{"formula": "GeSiCSn", "sg": "R3m", "case": "(11-20) face, film 9.4 angstroms in thickness", "xc": "r2SCAN", "electron work function [eV]": 4.68}
{"formula": "WC-type MoP", "case": "(11-20) face, film 8.1 angstroms in thickness", "xc": "PBE", "electron work function [eV]": 4.55}
{"formula": "PtNiSi2", "sg": "Pmn2_1", "case": "(100) face, film 3.5 angstroms in thickness", "xc": "PBEsol", "electron work function [eV]": 4.66}
{"formula": "orthorhombic PtSi", "sg": "Pnma", "case": "(001) surface, 6.0 Å film", "xc": "LDA", "electron work function [eV]": 4.91, "experiment": "PtSi (Pnma): work function 5.4 eV (300 K)"}
{"formula": "Cu2Sb", "case": "(001) film, about 12 Å thick", "xc": "r2SCAN", "electron work function [eV]": 4.67}
{"formula": "Mn2Fe2Co", "sg": "Cm", "case": "(010) surface, 3.6 Å film", "xc": "PBEsol", "remark": "doubtful", "electron work function [eV]": 4.18}
{"formula": "W3GeSi5", "sg": "Fmm2", "case": "(010) face, film 6.9 angstroms in thickness", "xc": "PBE", "electron work function [eV]": 4.35}
{"formula": "B2 NiAl", "sg": "Pm-3m", "case": "(110) face, film 12.2 angstroms in thickness", "xc": "PBE", "electron work function [eV]": 4.58, "experiment": "work function 4.81 eV (CsCl structure (B2), (110) face, photoemission low-energy cutoff)"}
{"formula": "PtNiGeSi", "sg": "P2_1/m", "case": "(010) face, film 5.4 angstroms in thickness", "xc": "PBE", "electron work function [eV]": 4.69}
{"formula": "NiSi2", "sg": "Fm-3m", "case": "(111) surface, 18.7 Å film", "xc": "PBEsol", "electron work function [eV]": 4.60, "experiment": "NiSi2 (Fm-3m): work function 5.03 eV"}
{"formula": "fluorite-type Al2Cu", "case": "(110) face, film 12.3 angstroms in thickness", "xc": "PBE", "electron work function [eV]": 4.44}
{"formula": "BeGeAs2", "sg": "R3m", "case": "(11-20) surface, 5.7 Å film", "xc": "RPBE", "electron work function [eV]": 5.12}
{"formula": "TiTaNbC3", "sg": "I4mm", "case": "(110) face, film 6.6 angstroms in thickness", "xc": "PBE", "electron work function [eV]": 3.62}
{"formula": "Co2InSb", "sg": "C2/m", "case": "(100) face, film 6.0 angstroms in thickness", "xc": "PBEsol", "electron work function [eV]": 4.31}
{"formula": "TiMoTe4", "sg": "C2/m", "case": "sheet, 1 layer", "xc": "LDA", "electron work function [eV]": 5.29}
{"formula": "Ru2GeSi", "sg": "P2_1", "case": "(001) face, film 14.3 angstroms in thickness", "xc": "LDA", "electron work function [eV]": 4.67}
{"formula": "PtNi2", "case": "(001) film, about 12 Å thick ({110} on the underlying cubic axes), with Cu for the outermost Ni", "xc": "r2SCAN", "electron work function [eV]": 4.43}
{"formula": "IrV", "case": "(110) film, thickness ≈ 8 Å, Pt substituted for the outermost Ir", "xc": "PBEsol", "electron work function [eV]": 4.89}
{"formula": "L10 NiFe", "sg": "P4/mmm", "case": "(110) surface, 3.5 Å film", "xc": "PBEsol", "electron work function [eV]": 4.72}
{"formula": "NbMoSe4", "case": "sheet", "xc": "r2SCAN", "electron work function [eV]": 5.65}
{"formula": "MoReS4", "sg": "Pmma", "case": "sheet, 1 layer", "xc": "PBE", "electron work function [eV]": 4.50}
{"formula": "RhCuAl4", "sg": "I422", "case": "(100) surface, 12.0 Å film", "xc": "PBEsol", "electron work function [eV]": 4.32}
{"formula": "zinc-blende InBi", "case": "(110) face, film 11.8 angstroms in thickness", "xc": "PBEsol", "electron work function [eV]": 4.10}
{"formula": "WP", "sg": "P-6m2", "case": "(11-20) surface, 6.4 Å film", "xc": "PBEsol", "electron work function [eV]": 4.67}